SnGe2Si3N8 (C2), neutral Si-on-Ge antisite, 28-atom cell / PBEsol / average outward displacement of the defect's nearest neighbors: -0.090 Å / maximum atomic displacement in the host lattice: 0.103 Å
HfZrMo₂Si₂ (Pmc2₁, #26), neutral Hf vacancy, 24-atom cell / rev-vdW-DF2+U / average DOS within approximately ±0.4 eV of the Fermi level: 0.401 states/eV per atom
(010)-oriented ZrMoIr₂Si₂ surface (Pmc2₁, #26), 21.7 Å film / PBEsol / ⟨dNN⟩: 2.468 Å / distance between the top and bottom atomic planes of the slab: 20.41 Å / minimum interatomic distance: 2.329 Å
VPtS₄ (P3̄m1, #164), Fe-on-Pt substitution, 1 in 4 / LDA / average DOS within approximately ±0.4 eV of the Fermi level: 0.607 states/eV per atom / spin polarization near the Fermi level: 17.41 % / total magnetic moment per cell: 5.468 μ_B / maximum spin magnetic moment on a single atom: 1.422 μ_B
(010)-oriented Ge₂BiSbTe₅ surface (Cm, #8), 9.1 Å film / HSEsol (remark: doubtful) / theoretical Eg (direct): 0.497 eV
In₂B₂AsP₃ (Pm, #6), Ge-on-In substitution (next to 1 As and 3 P), 1 in 8 / PBE+D3(BJ) (remark: doubtful: it includes the strain energy of another functional's geometry) / ΔE_sub: -0.26 eV
auricupride (AuCu₃), (111)-oriented surface, 4.4 Å film / PBE+D3(BJ) (remark: doubtful: it includes the strain energy of another functional's geometry) / surface energy γ: 1.79 J/m2
(101̄0)-oriented Al₅GaN₆ surface (P31m, #157), 9.4 Å film / MACE-MPA-0 (machine-learned potential) / surface energy γ: 2.09 J/m2
CsRbCd₂Br₆ (Fm3̄m, #225) / r2SCAN / cell volume per atom: 33.8 Å^3/atom
BN (P6̄m2, #187), freestanding sheet, 2 layers / LDA (remark: doubtful) / ionization energy: 6.14 eV
(101)-oriented SrCo₂As₂ surface (I4/mmm, #139), 11.1 Å film / PET-OMat-S (machine-learned potential) / surface energy γ: 0.83 J/m2
PdGa₅ (I4/mcm, #140), neutral N interstitial, 24-atom cell, Pd-rich / PBEsol / formation energy: 0.62 eV
(110)-oriented SnGeSb₂ surface (I4̄2d, #122), 8.6 Å film / r2SCAN / theoretical bandgap energy: 0.00 eV
WMoS₃Se (Cm, #8), freestanding sheet, 1 layer / LDA (remark: doubtful) / electron affinity: 4.44 eV
D022 ZrAl₃ / LDA / formation energy: -0.50 eV per atom [measured: ZrAl3 (D023 tetragonal (tI16), I4/mmm): formation enthalpy -206.4 kJ/mol (298 K, solution calorimetry in liquid Al)]
Lu2ScAlO6 (R3) / LAK / theoretical bandgap energy: 5.42 eV
Ge₃Si₂C (Cm, #8), neutral Ge vacancy (site 2 of 6), 36-atom cell / PBEsol / average DOS within approximately ±0.4 eV of the Fermi level: 0.154 states/eV per atom
CdMg₃Zn₂O₆ (P1, #1) / PBEsol / cell volume per atom: 12.5 Å^3/atom
MgZnAl₄O₈ (F4̄3m, #216) / WC (remark: doubtful: it includes the strain energy of another functional's geometry) / mixing energy relative to ZnAl₂O₄ and MgAl₂O₄ in the Fd3̄m structure: -1.738 meV/atom
Bi₃SbSTe₅ (P1, #1), neutral O interstitial, 30-atom cell, from the pure elements / revTPSS (remark: doubtful: it includes the strain energy of another functional's geometry) / formation energy: -0.62 eV
In₄TeSe₂S (R3m, #160), neutral In self-interstitial, 32-atom cell, from the pure elements / PBE+D3(BJ) (remark: doubtful) / formation energy: 1.42 eV
(101̄0)-oriented delta′-NbN surface (P6₃/mmc, #194), 5.1 Å film / PBE / average DOS within approximately ±0.2 eV of the Fermi level: 0.760 states/eV per atom
KMgAs (Pmmn, #59), neutral Mg vacancy, under -3% of biaxial strain in the (100) plane (on the ordered crystal's own axes), 24-atom cell, from the pure elements / PBE / formation energy: 2.97 eV
rutile MgF₂ (P4₂/mnm, #136), In-on-Mg substitution, 1 in 8 / HSE06 (remark: doubtful: a missing or small moment may come from starting with too little spin, or none) / theoretical width of the largest electronic gap close to EF: 6.268 eV / theoretical energy separation between the highest filled and lowest empty states: 0.000 eV / total magnetic moment per cell: 0.000 μ_B / maximum spin magnetic moment on a single atom: 0.000 μ_B [measured: undoped MgF2 (P42/mnm): band gap 12.4 eV (reflectance)]